First-principles data

We ran MACE-MPA-0 (machine-learned potential) on the calcium scandium oxide Ca2ScO3 (space group Immm, no. 71) and found that its volume is 13.5 Å3/atom. When the Sc-Ag-Zn compound ScAg2Zn (space group P4mm, no. 99) is calculated with PBEsol, the volume is 17.2 Å3/atom. We ran r2SCAN on the vanadium tungsten silicide V2WSi6 (space group C222, no. 21) and found that its volume is 12.8 Å3/atom. When the magnesium oxide MgO is calculated with SevenNet-l3i5 (machine-learned potential), the volume is 9.6 Å3/atom. Experimentally, it has a volume of 9.33 Å³/atom (298 K, diffraction). When Ga3P2As (space group Cc, no. 9) is calculated with r2SCAN+D4, the volume is 20.8 Å3/atom. When the Zr-Ta-Al compound ZrTa2Al4 (space group I4/mmm, no. 139) is calculated with EAM (force field), the volume is 18.3 Å3/atom. We ran HSE06 on ZnSnPSb (space group Cc, no. 9) and found that its volume is 26.8 Å3/atom. When the Ti-Mo compound TiMo3 (space group P2_1/m, no. 11) is calculated with PBEsol, the volume is 15.3 Å3/atom. We ran r2SCAN+rVV10 on the tungsten indium oxide WInO4 (space group Cmmm, no. 65) and found that its volume is 11.9 Å3/atom. We ran PBEsol on Ta5Pd (space group P-1) and found that its volume is 17.2 Å3/atom. When the niobium oxide Nb2O5 (space group P-1, no. 2) is calculated with HSE06, the volume is 13.8 Å3/atom. When Nb2O5 (C2/c) is measured, the volume is 11.91 Å³/atom (diffraction). We ran r2SCAN+D3(BJ) on Ba3SrCa2Pd3Ag3 (space group C2, no. 5) and found that its volume is 29.0 Å3/atom.